Simulation summary

Formula  Space group  System  Theory  Mean atomic volume [A^3/atom]  expt.
YCuPb  P63/mmc  -  HSE12s+SOC  23  -
A15 Nb3Pt  Pm-3n  -2% biaxial strain in the (110) plane  HSE12s  17  unstrained Nb3Pt (Pm-3n): volume = 17.13 Å³/atom (diffraction)
InTe2  P-3m1  -  r2SCAN meta-GGA  31  -
HfWO5  Pm  biaxially strained by +1% in the (001) plane  DFT (PBEsol)  13  -
La2Te2S  R-3m  biaxially strained by -3% in the (0001) plane  MACE-MPA-0+D3(BJ) (machine-learned potential)  33  -
Ca2ZnWO6  Fm-3m  -  PET-OMAD-S (machine-learned potential)  12  -
InGa3Sb2As2  P3m1  -  AM05  28  -
Cd2ScPd3  P4/mmm  -  vdW-DF-C09  17  -
CaB2Te4  I4/m  -  MS2  28  -
Li2Ba2SbBi  P-6m2  -  PET-MAD-S 1.6 (machine-learned potential)  33  -
CoO  P42/mmc  -  DFT (PBEsol)  9  CoO (Fm-3m): volume = 9.68 Å³/atom (diffraction)
WTiSSe3  C2/m  external pressure of 2 GPa  r²SCAN+D3(BJ)  20  -
Ba2BiTaO6  C2/m  -  r2SCAN meta-GGA  16  -
Ni2Si  Fm-3m  -  DFT-LDA  12  Ni2Si (P63/mmc): volume = 10.51 Å³/atom (diffraction)
ZnScAlSeTe3  P1  -  MACE-MPA-0 (machine-learned potential)  32  -
BaSr2AlO4F  I4/mcm  biaxially strained by -0.8% in the (110) plane  r2SCAN meta-GGA  15  -